DFT (PBE) predicts that high-temperature clinoenstatite (magnesium metasilicate) (C2/c, monoclinic) (+2% [001] uniaxial strain) has a longest Si–X distance (X = first-shell neighbor) of 1.698 Å and a strain averaged over the two transverse directions of -0.471 %.

PET-MAD-S 1.6 (machine-learned potential) gives In2AsSb (Pmn21, orthorhombic) a formation energy of -0.3 eV/atom.

WC predicts that hcp lithium has a softest optical mode frequency at q = 0 (negative if unstable) of 137.8 cm⁻¹.

r2SCAN meta-GGA gives BiSi3 (Im-3m, cubic) (ε_biax = -1% in the (001) plane) a mean atomic volume of 20 Å^3/atom.

DFT (PBEsol) predicts that IrCu5Al6 (Pmmm) has a density of states N(E) averaged over approximately EF ± 0.4 eV of 0.231 states/eV per atom.

DFT (PBEsol) predicts that a sheet of Sn2SO (+2% equibiaxial in-plane strain) (remark: doubtful) has an E_vac − E_VBM of 5.2 eV.

PET-OMat-S+D3(BJ) (machine-learned potential) gives MgZnSe2 (P3m1, trigonal) (remark: without LO-TO splitting) an ω_max(Γ) of 297 cm⁻¹.

PET-OMat-S (machine-learned potential) predicts that Cd3SeTe2 (Imm2, orthorhombic) has a mean atomic volume of 34 Å^3/atom.

DFT (PBEsol) predicts that ScPb2BiS6 (Fm-3m, cubic) has a density of states N(E) averaged over approximately EF ± 0.2 eV of 0.608 states/eV per atom.

LAK gives CuScW2O8 (P2, monoclinic) (remark: doubtful) an electron band mass of 2.61 mₑ.

DFT (PBEsol) gives Si5GeSb8 (Cc, monoclinic) (remark: doubtful: it includes the strain energy of another functional's geometry) a formation energy of 0.3 eV/atom.

In the lab, Sr2PbO4 (Pbam) shows an optical gap of 1.75 eV (roughly, at room temperature, by diffuse reflectance, on a powder). PBE0@PBE gives Sr2PbO4 (strontium orthoplumbate) (Pbam, orthorhombic) a calculated electronic band gap of 3.3 eV.

DFT (PBE) predicts that HfZr4O10 (I4/m, tetragonal) (ε_biax = +0.5% in the (100) plane) (remark: without LO-TO splitting) has an ω_max(Γ) of 634 cm⁻¹.

HSE06 hybrid DFT gives CsBa2AsBr2 (P-6m2, hexagonal) (+1.5% equibiaxial strain in (0001), other strain components zero) a calculated direct gap Eg,dir of 1.502 eV.

When unstrained Fe3PO7 (rhombohedral, R3m) is measured, the ordered moment is 4.14 μB (for Fe, neutron powder diffraction). HSEsol predicts that grattarolaite (Fe3PO7) (ε_biax = -1.5% in the (0001) plane) (remark: not the ground state) has a maximum site-projected spin moment of 3.944 μB.

MACE-MPA-0 (machine-learned potential) predicts that HfZr2NbO8 (I-4) (-3% uniaxial strain along [001], other dimensions held) has a strain energy of 11.54 meV per atom and an axial stress under uniaxial loading (tensile positive) of -11.28 GPa.

PET-OMAD-S (machine-learned potential) predicts that LiCaAgAl (F-43m, cubic) (pressurized to 10 GPa) (remark: without LO-TO splitting) has an ω_max(Γ) of 369 cm⁻¹.

DFT (PBE) gives VNbO4 (I-4m2, tetragonal) (-2.25% [001] uniaxial strain) a lattice parameter a of 3.907 Å, a lattice parameter c of 9.623 Å, a ρ_calc of 4.698 g/cm3, an avg. NN distance rNN of 1.990 Å, a minimum first-shell distance around O of 1.987 Å and a longest O–X distance (X = first-shell neighbor) of 2.045 Å.

DFT (PBE) predicts that RbAlSiO4 (P63, hexagonal) (+3% uniaxial deformation along [11-20], cell otherwise fixed) (remark: doubtful) has a harmonic mean of the directional hole effective masses of 1.937 mₑ.

DFT-LDA predicts that MgZnAsCl (P3m1, trigonal) (remark: doubtful: the cell's symmetry or starting geometry may have kept it from a lower structure) has a mean atomic volume of 24 Å^3/atom.

DFT (PBEsol) predicts that cotunnite-type barium fluoride (remark: doubtful) has a harmonic mean of the directional hole effective masses of 2.348 mₑ.

DFT (PBE) gives LiMg2Hg (Fm-3m, cubic) an elastic modulus C44 of 47.13 GPa, a νH of 0.239, a longitudinal acoustic velocity (polycrystalline average) of 3.823 km/s, a shear sound speed (polycrystalline) of 2.238 km/s and a Debye temperature ΘD from the average sound velocity of 274.0 K.

optB88-vdW predicts that AlBNAs (Cm) has a mean atomic volume of 14 Å^3/atom.

DFT (PBE) predicts that GaAl2N3 (Pm) (+0.5% uniaxial strain along [010]) has a mean atomic volume of 11 Å^3/atom.